[r2SCAN meta-GGA] orthorhombic BaSi2 in Pnma: a-axis lattice constant = 9.048 Å, cell parameter along the b axis = 6.751 Å, c-axis lattice parameter = 11.60 Å; vs experiment: a = 8.92, b = 6.75, c = 11.57 Å (diffraction, on the paper's own axes)
[r2SCAN meta-GGA] orthorhombic PdRh₂Ni₂ in Immm, #71: a-axis lattice constant = 2.658 Å, cell parameter along the b axis = 3.666 Å, c-axis lattice parameter = 13.29 Å, ρ = 11.02 g/cc, mean nearest-neighbour (NN) spacing = 2.616 Å, mean Rh–neighbor distance (12 nearest neighbors) = 2.632 Å
[GGA-PBEsol] RuI₃ (ruthenium(III) iodide), two-dimensional (2D) nanosheet: a-axis lattice constant = 6.786 Å, height difference Δz between the highest and lowest atoms = 3.010 Å
[r2SCAN meta-GGA] hexagonal NiLaSb in P6₃/mmc, #194: a-axis lattice constant = 4.397 Å, c-axis lattice parameter = 8.536 Å; vs experiment: a = 4.406, c = 8.396 Å (X-ray powder diffraction)